crystal, symmetry, method, remark, volume per atom [Å³/atom], experiment
zirconium(IV) silicate (ZrSiO₄), "P2, No. 3", rigid-ion Morse (force field), -, 17.0, ZrSiO4 (I41/amd): volume 10.90 Å³/atom (diffraction)
Y₃ScGaInN₆, "Cm, No. 8", PET-MAD-S 1.6 (machine-learned potential), -, 13.0, -
B₁₂AsP, "R3m, No. 160", DFT-LDA, -, 8.7, -
PdNiGeSi, "P2₁/m, No. 11", DFT (PBEsol), -, 13.9, -
HfZrTi₂O₈, "P1, No. 1", DFT (PBEsol), "doubtful: the pseudopotential, basis or grid may have caused an error", 10.8, -
PdNi₄, "C2/m, No. 12", EAM (force field), -, 11.9, -
Ni2GeSi, Pmn21, DFT (PBE), -, 13.0, -
zinc-blende ZnO, -, DFT (PBE), -, 12.4, "ZnO (P63mc): volume 11.90 Å³/atom (293 K, diffraction)"
NaBiSe₂, "Fd3̄m, No. 227", MACE-MPA-0 (machine-learned potential), -, 27.5, -
rock-salt silver monochloride, "Fm3̄m, No. 225", PET-MAD-S 1.6 (machine-learned potential), -, 21.5, volume 21.33 Å³/atom (diffraction)
Li₁₆TaNbP₈O, "R3, No. 146", DFT (PBEsol), -, 15.7, -
V4SnGe3H4, P-6m2, MACE-MPA-0 (machine-learned potential), doubtful: it relaxed to a cell whose proportions differ from the given one's by over 8%, 11.1, -
ZnCd₃S₄, "P4̄3m, No. 215", DFT (PBE), -, 24.5, -
Ga₇As₄Sb₃, "R3, No. 146", DFT (PBE), -, 26.3, -
CdGa₄As₄Se, "R3m, No. 160", MACE-MPA-0 (machine-learned potential), -, 24.8, -
In₂Al₂P₃As, "Pmm2, No. 25", MACE-MPA-0 (machine-learned potential), -, 24.1, -
ZrPtSb₂Br₂, "Pm, No. 6", rVV10, -, 27.2, -
NbW, "Pm3̄m, No. 221", DFT (PBE), -, 16.9, -
Ti₂MnFe₉N₃, "P3̄m1, No. 164", DFT (PBEsol), -, 10.1, -
CuIr, P4/mmm, PET-OMat-S (machine-learned potential), -, 13.4, -
Ba₂SrZr₂SnO₉, "Cmmm, No. 65", r2SCAN meta-GGA, -, 14.4, -
rhombohedral germanium(II) selenide, -, DFT-LDA, -, 21.2, GeSe (Pnma): volume 22.57 Å³/atom (diffraction)
Ga₂Al₂PN₃, "Fmm2, No. 42", PET-OMat-S (machine-learned potential), -, 13.2, -
BeZn₅, "R32, No. 155", DFT (PBEsol), -, 13.1, -
PdSn₄, "Ccce, No. 68", DFT (PBEsol), -, 23.5, volume 23.55 Å³/atom (diffraction)
cuprite-type disilver oxide, -, DFT (PBEsol), -, 17.3, volume 17.98 Å³/atom (diffraction)
Zn₂SeO, "P4̄m2, No. 115", DFT (PBEsol), -, 16.5, -
alpha-platinic oxide, "P3̄m1, No. 164", SevenNet-l3i5+D3(BJ) (machine-learned potential), -, 11.9, -
InGa₂PAs₂, "P3m1, No. 156", DFT (PBEsol), -, 23.6, -
GeSSe, "P3m1, No. 156", r2SCAN+rVV10, -, 21.4, -
hafnium zirconate (HfZrO₄), "I4₁/a, No. 88", RPBE, -, 11.8, -
NbZrO4, P4/mmm, DFT (PBEsol), -, 10.5, -